Computed values

SnGe [Fmmm]
functional: DFT (LDA)
density of states within about 0.2 eV of the Fermi level: 0.387 states/eV per atom
mean Fermi velocity: 8.975 10⁵ m/s

Fe3Si [Fm-3m]
functional: DFT-PBEsol
density of states within about 0.2 eV of the Fermi level: 0.837 states/eV per atom
mean Fermi velocity: 2.203 10⁵ m/s
spin polarisation near the Fermi level: 5.39 %
largest spin moment on one atom: 2.446 μB
measured: ordered moment 1.2 μB (for Fe)

HfZr2TiO8 [C222]
functional: DFT (LDA)
calculated band gap: 2.98 eV

VTaC2 [P4/mmm]
functional: DFT-r2SCAN
remark: without LO-TO splitting
highest zone-center phonon frequency: 684 cm-1